HISS run on β-MnO2, (001) plane strained biaxially by +0.75% finished: calculated smallest direct gap = 2.444 eV, largest local spin magnetic moment μ_spin = 2.576 Bohr magnetons; vs experimental value: unstrained MnO2 (pyrolusite, P42/mnm): band gap 0.25 eV; unstrained MnO2 (rutile, P42/mnm): ordered moment 2.34 μB (for Mn, neutron scattering)